rev-vdW-DF2 run on orthorhombic WO2Br2 in No. 51, +1% [100] uniaxial strain, lateral dimensions fixed finished: hole mass (harmonic mean over directions) = 1.173 m_e, energy relative to the unstrained cell = 1.663 meV/atom, uniaxial stress, positive in tension = 2.293 GPa
PBE run on cubic TiSiO4 in No. 216, cell parameters taken from GeSiO4 finished: mean electron mass = 3.09 electron masses
PBE run on monoclinic ordered AlAs0.75Sb0.25 in No. 8 finished: theoretical band gap = 1.0 eV
PBE run on Sc4YAl2N7 in R3m, at 4 GPa finished: volume = 11 Å³ per atom
PBE run on ZrHf3Si4 in Pm finished: volume = 17 Å³ per atom
PBE run on rock-salt InAs in No. 225 (remark: without LO-TO splitting) finished: top optical phonon = 110 cm⁻¹ [expt.: InAs (zincblende, F-43m): highest zone-centre phonon 217.4 cm⁻¹ (300 K, polarized micro-Raman)]
PBEsol run on monoclinic ordered ZnS0.25Se0.375Te0.375 in No. 6 finished: hole mass (harmonic mean over directions) = 0.290 m_e
PBEsol run on monoclinic ordered PTa0.5Nb0.5O4 in No. 6 (remark: doubtful) finished: hole mass (harmonic mean over directions) = 3.944 m_e